Calculated properties

Within PBEsol, PdCo6 (space group C2/m) (under biaxial strain of -3% in the (100) plane) is found to have a longest Pd–neighbour distance in the first coordination sphere of 2.530 angstrom and a lattice strain perpendicular to the (100) planes of 3.349 %. Within PBE, Ca6SiGeO2 (space group Imm2) ([100] axis strained uniaxially by +2.4%) is found to have an E_strain of 4.037 meV per atom and an applied uniaxial stress (σ > 0 for tension) of 2.598 GPa. Zr2TiSiO8 (space group Cmm2) was studied in PBE+U, where its softest optical mode frequency at q = 0 (negative if unstable) equals -65.35 1/cm. Within r2SCAN, Pt5PdGe2Si (space group Amm2) (at 3 GPa) is found to have a calculated band-gap energy of 0.00 eV. Pd2IrCo2Si5 (space group P4mm) (P = 9 GPa) was studied in AM05, where its average DOS within approximately ±0.2 eV of the Fermi level equals 0.553 states/eV per atom. Nb4CN3 (space group P-3m1) (uniaxial [0001] strain of +1.5%, laterally clamped) was studied in PBEsol, where its average DOS within approximately ±0.2 eV of the Fermi level equals 0.356 states/eV per atom, its E_strain equals 3.687 meV per atom and its applied uniaxial stress (σ > 0 for tension) equals 7.506 GPa. Within PBE, PtFe7 (space group Im-3m) (constrained to the Fe7Co lattice) is found to have a net magnetic moment μ of 1.99 μ_B/atom. Within PET-OMat-S (machine-learned potential), WTaSi2C4 (space group P3m1) (under biaxial strain of -0.8% in the (0001) plane) is found to have an E_strain of 1.942 meV per atom and a mean in-plane stress (negative in compression) of -3.157 GPa. Measurements on SrBr2 (P4/n) find a formation enthalpy of -716 kJ/mol, or -2.47 eV/atom (298 K). β-SrBr2 (space group Fm-3m) was studied in PBEsol, where its ΔEf equals -2.28 eV/atom. MnCdAg2Cl6 (space group R3) was studied in PBE (remark: doubtful), where its hole conductivity effective mass (directional harmonic mean) equals 1.706 m_0. In2Mg3GeO8 (space group Cm) was studied in PBEsol, where its mean atomic volume equals 11.7 Å³/atom. Within PBE, Cu2Ag2Co (space group R3m) (remark: doubtful: it includes the strain energy of another functional's geometry) is found to have a ΔEf of 0.27 eV/atom. Experimentally, unstrained Zr0.5Ti0.5O2 (alloy, Pbcn) has a band gap of 3.65 eV (diffuse reflectance at room temperature). ordered Zr0.5Ti0.5O2 (space group Cmmm) (under biaxial strain of -1.6% in the (100) plane) was studied in GW (G₀W₀@PBEsol), where its calculated min. direct gap equals 3.858 eV. Within mBJ, KScO2 (space group R-3m) is found to have a calculated band-gap energy of 5.25 eV. Y2CsCAs (space group P4mm) (under biaxial strain of +0.5% in the (001) plane) was studied in PBE, where its length of lattice vector a equals 4.820 angstrom, its lattice parameter c equals 7.601 angstrom, its calculated density equals 3.739 g/cm^3, its average nearest-neighbor distance ⟨dNN⟩ equals 2.747 angstrom, its minimum first-shell coordination distance d_min of Cs equals 3.438 angstrom and its longest Cs–neighbour distance in the first coordination sphere equals 3.438 angstrom. WBaO4 (space group I41/amd) was studied in PBEsol, where its mean atomic volume equals 19.0 Å³/atom.